Computed values

Task: estimate the HSE12s result for CrMoSi3C5 [R3m, #160].
Answer: magnetic moment 0.21 μB/atom

Task: estimate the DFT-LDA result for PTeS2 [P1, #1].
Answer: electron effective mass 0.35 m_e

Q: What does DFT (r2SCAN) give for Sc2RuIr [P4/mmm]?
A: The volume is 16.5 Å³/atom.

Task: estimate the rVV10 result for CdAt2 [R-3m, #166] (remark: without LO-TO splitting).
Answer: highest zone-center phonon 114 cm-1

Q: What does HSE06+D3(BJ) give for SnBiTe3 [R-3, #148]?
A: The calculated band gap is 0.46 eV.

Q: What does DFT (PBEsol) give for Ta4PdPt5 [Amm2, #38]?
A: The volume is 15.7 Å³/atom.

Task: estimate the DFT (PBEsol) result for In2SeCl4 [I4/mmm, #139].
Answer: lowest optical phonon at the zone centre (negative if imaginary) 19.21 cm⁻¹, mean electronic relative permittivity 4.918 and long-wavelength refractive index (mean over directions) 2.218

Task: estimate the BEEF-vdW result for PtTe2 [Pnnm].
Answer: volume 27.0 Å³/atom
In the lab, PtTe2 (P-3m1) shows a volume of 24.43 Å³/atom (diffraction).

Q: What does DFT (r2SCAN) give for KAg2InCl6 [R-3, #148]?
A: The static dielectric constant is 6.1.

Task: estimate the DFT (r2SCAN) result for Mg2PbSnTe4 [P2/m, #10].
Answer: formation energy -0.66 eV/atom

Q: What does PET-OMAD-S (machine-learned potential) give for Cd6Si2N [Fm-3m, #225]?
A: The volume is 18.7 Å³/atom.

Q: What does DFT (PBEsol) give for hcp Lu (ε_biax = +2% in the (11-20) plane)?
A: The density of states within about 0.2 eV of the Fermi level is 1.726 states/eV per atom, the mean Fermi velocity is 2.881 10⁵ m/s, the Drude plasma energy (mean over directions) is 4.203 eV, the resistivity times mean free path, ρλ (mean over directions) is 9.659 10⁻¹⁶ Ω m², the energy relative to the unstrained cell is 7.475 meV/atom and the mean in-plane stress, positive in tension is 2.086 GPa.

Q: What does r2SCAN+D3(BJ) give for GeZr4S3Se7 [P3m1, #156]?
A: The density is 4.984 g/cm³, the mean distance to the nearest neighbour is 2.614 Å, the lattice constant a is 3.711 Å, the lattice constant c is 30.34 Å and the mean distance from the Ge site to its 6 nearest neighbours is 2.592 Å.

Task: estimate the DFT (PBEsol) result for Cd2Cu4S3Se3 [P3m1].
Answer: formation energy -0.23 eV/atom

Task: estimate the HSEsol result for Ru3Rh [Pm-3m, #221].
Answer: calculated band gap 0.00 eV

Q: What does hybrid DFT (HSE06) give for Ta2NbV3Mn6 [Cmmm, #65] (ε_biax = +1% in the (010) plane)?
A: The density of states within about 0.4 eV of the Fermi level is 0.206 states/eV per atom, the energy relative to the unstrained cell is 3.571 meV/atom and the mean in-plane stress, positive in tension is 4.478 GPa.